First-principles data

According to r²SCAN, cubic LiAuSb in F-43m, no. 216 has an atomic volume of 21.1 Å³/atom. At the r2SCAN+rVV10 level, SrPbI4 in Pmc21 shows a mass density of 5.85 g/cc, a formation energy with respect to competing phases of 35 meV/atom and a cohesive energy E_c of 3.11 eV per atom. At the r²SCAN level, SrPt3Sb in P4mm shows a net magnetic moment μ of 0.00 μ_B/atom. At the linear response in r2SCAN level, TiNb2 in C2/m shows an EPC constant λ of 1.16. At the HSE06 level, tetragonal Ba₄Hf₃PoO₁₂ in I4/m, no. 87 shows a calculated smallest direct gap of 4.51 eV, a calculated band gap with SOC of 3.35 eV, a mass density of 8.18 g/cc and a formation energy with respect to competing phases of 21 meV/atom. At the r²SCAN level, Tm3ScNi8Sn4 in Pm-3m (remark: 4f levels left out) shows a calculated E_gap of 0.00 eV. At the r²SCAN level, monoclinic RbTlO(CO₃) in Pm, no. 6 shows an atomic volume of 15.2 Å³/atom. At the r²SCAN level, PtCu4Al2 in R-3m shows a solar absorptivity of a planar surface of 25 %, a plasmonic figure of merit −ε′/ε″ at 800 nm of 3.83, a reflectivity at 800 nm of 90 %, a T_vis (daylight, 10 nm thick film) of 55 %, a variation of reflectance R with polarisation at 800 nm of 5 points and a ratio of the second-largest to the largest principal plasma energy of 1. According to PET-MAD scaled to r2SCAN, in a cluster expansion on structures that the potential relaxed and DFT didn't, gamma-GeSi₂N₄ (pair: Ge Si) (remark: or higher) has a DFT-scaled temperature for complete loss of chemical long-range order from an MLIP cluster expansion (CE) of 4000 K. According to r²SCAN, ilmenite CdTiO3 in R-3 has an atomic volume of 11.8 Å³/atom. Experiment gives it a volume of 11.85 Å³/atom (diffraction). At the r²SCAN level, RbBaAs in P63/mmc shows a m_e* of 0.33 m_e. According to r²SCAN, tetragonal Ba₂Hg in I4/mmm, no. 139 has an electron-phonon resistivity at 300 K along the direction of highest conductivity of 36.97 μΩ cm, a ρ_max/ρ_min over crystal directions of 1.22, a ρ_ph(77 K) from Ziman's formula with r2SCAN of 9.31 μΩ cm, a phonon-limited temperature coefficient of resistivity α (r2SCAN, 300 K) of 0.34 % per K, a Drude momentum relaxation time at T = 300 K calculated with r²SCAN of 9.8 fs and a Drude plasma frequency calculated with r2SCAN of 3.56 eV.